monoclinic ordered Sr₂Se₀.₅S₂.₅ [Cm] by GGA-PBEsol -> calculated minimum direct energy gap 1.656 eV
cubic LiHfRhSi [F4̄3m] by HSE06 -> calculated minimum direct energy gap 2.635 eV, directional harmonic mean hole mass ⟨1/mh*⟩⁻¹ 0.576 m_e
HfTiSn2C4 [P3m1], -3% biaxial strain in the (11-20) plane, other dimensions held by GW (G0W0 from r²SCAN) -> calculated minimum direct energy gap 1.816 eV
K4Na2AsSb [P-6m2] by WC -> calculated minimum direct energy gap 0.279 eV
orthorhombic CaPbTi₂O₆ [Amm2] by LDA (remark: doubtful: it relaxed to a cell whose proportions differ from the given one's by over 8%) -> calculated minimum direct energy gap 1.709 eV
trigonal ordered W₀.₅Mo₀.₅S₁.₇₅Se₀.₂₅ [P3m1], +1.5% biaxial strain in the (0001) plane by HSE06+D3(BJ) -> calculated minimum direct energy gap 1.623 eV, ΔE vs. the undeformed cell 7.612 meV/atom, mean biaxial stress (tension positive) 4.679 GPa
Cd2Al2S2Se3 [P-3m1], on the lattice of Mg2Al2S2Se3 by rVV10 -> calculated minimum direct energy gap 0.626 eV
orthorhombic Cu₆SnWSe₄S₄ [Imm2] by DD-RSH-CAM -> calculated minimum direct energy gap 1.861 eV
tetragonal CdAs₂ [I4₁22] by GGA-PBEsol -> calculated minimum direct energy gap 0.827 eV
rhombohedral Lu₂PbI₂ [R3̄m] by HSE06+D3(BJ) -> calculated minimum direct energy gap 1.054 eV
thortveitite-type Sc₂Ge₂O₇ [C2/m], -1.5% biaxial strain in the (100) plane by HSE06 -> calculated minimum direct energy gap 6.365 eV
monoclinic ordered Sr₀.₅Ca₀.₅Bi₂O₄ [Cm], +2.4% biaxial strain in the (100) plane, other dimensions held by HISS -> calculated minimum direct energy gap 4.368 eV
tetragonal RbHI₂ [I4/mcm] by GGA-PBEsol -> calculated minimum direct energy gap 3.799 eV
orthorhombic Cs₂AgTaSe₄ [Fddd] by sX-LDA -> calculated minimum direct energy gap 2.731 eV
orthorhombic AgAlS₂ [Pna2₁], at 4 GPa by HSE06 -> calculated minimum direct energy gap 3.421 eV [expt.: AgAlS2 (I-42d): band gap 3.19 eV (the energy of the direct band-edge exciton, at 300 K, by thermoreflectance spectroscopy, on a single crystal)]
tetragonal BaMgPF [P4/nmm] by GGA-PBEsol -> calculated minimum direct energy gap 1.681 eV
orthorhombic MgRuO₄ [Pnc2] by HSE06 (remark: doubtful: it relaxed to a cell whose proportions differ from the given one's by over 8%) -> calculated minimum direct energy gap 1.097 eV
scheelite-type BaWO4 [I41/a], +3.6% shear strain between [110] and [001] by PBE0+SOC -> calculated minimum direct energy gap 7.203 eV, ΔE vs. the undeformed cell 1.881 meV/atom, τ 0.986 GPa
trigonal Pb₃Hg₂ZnS₆ [P3m1] by HISS+SOC -> calculated minimum direct energy gap 1.424 eV, directional harmonic mean hole mass ⟨1/mh*⟩⁻¹ 0.354 m_e
trigonal ScIn₂N₃ [P3̄m1] by HSE06 -> calculated minimum direct energy gap 2.218 eV
rhombohedral RbBrF₂ [R3̄m] by LDA (VWN) -> calculated minimum direct energy gap 2.848 eV
rhombohedral YCuOS [R3̄m] by evGW0@r²SCAN -> calculated minimum direct energy gap 2.603 eV
Rb2SrOsO6 [Fm-3m], on the lattice of K2SrOsO6 by r²SCAN -> calculated minimum direct energy gap 1.240 eV
Cd5S4Se [Cm] by M08-HX -> calculated minimum direct energy gap 4.005 eV